## CrAu2 [Pnma, No. 62], at 12 GPa
TASK results
DOS near EF (about ±0.4 eV): 0.397 states/eV per atom
maximum local spin moment: 3.953 Bohr magnetons

## Co6NiTa2Si2 [P3m1, No. 156]
SevenNet-l3i5 (machine-learned potential) results
cell volume per atom: 12.4 Å3/atom

## Ag4Ge2S4TeSe [Cm, No. 8]
AM05 results
remark: doubtful
directionally averaged hole effective mass (harmonic mean): 0.195 mₑ

## C15 ZrFe2 [Fd-3m, No. 227], under biaxial strain of -1.5% in the (001) plane
EAM (force field) results
cell volume per atom: 13.4 Å3/atom
observed: unstrained ZrFe2 (Fd-3m): volume = 14.83 Å³/atom (diffraction)

## Ti3Si5Ge [C2], -2.25% uniaxial strain along [100], other dimensions held
r²SCAN results
DOS near EF (about ±0.2 eV): 0.384 states/eV per atom
energy difference ΔE with respect to the unstrained lattice: 7.582 meV per atom
σ (uniaxial, tension positive): -7.803 GPa

## Pt4Ag3 [R3, No. 146]
PET-OMAD-S (machine-learned potential) results
cell volume per atom: 15.6 Å3/atom

## HfNiGeSi [P4/nmm, No. 129]
MACE-MPA-0 (machine-learned potential) results
elastic stiffness constant C44: 100.1 GPa
polycrystalline Poisson's ratio ν (Hill average): 0.240
longitudinal wave velocity of the polycrystalline aggregate: 5.044 km/s
transverse acoustic velocity vT in polycrystalline form: 2.950 km/s
Debye temperature from elastic constants: 390.2 K

## Zr4PbC2Se [P-6m2, No. 187]
PBEsol results
DOS near EF (about ±0.2 eV): 0.359 states/eV per atom

## ScBi [P213, No. 198]
PET-OMAD-S (machine-learned potential) results
cell volume per atom: 24.6 Å3/atom

## Fe4CoPb2 [R-3m, No. 166]
MACE-MPA-0 (machine-learned potential) results
E_form: 0.42 eV per atom

## Ru5Pt2Si2Ge2 [P3m1, No. 156], at 5 GPa
r²SCAN results
DOS near EF (about ±0.4 eV): 0.706 states/eV per atom

## FeCoAl2 [P4/mmm, No. 123], ordering with P4/mmm symmetry, 67% of pairs unlike
LDA results
DOS near EF (about ±0.4 eV): 0.805 states/eV per atom
spin polarization around the Fermi energy: -24.63 %
maximum local spin moment: 0.393 Bohr magnetons
magnetocrystalline anisotropy K per atom (K > 0 for an easy axis): 0.014 meV per atom
magneto-crystalline anisotropy energy (MAE) per volume (positive values favour an easy axis): 0.201 MJ/m³
mL (most magnetic element): 0.035 Bohr magnetons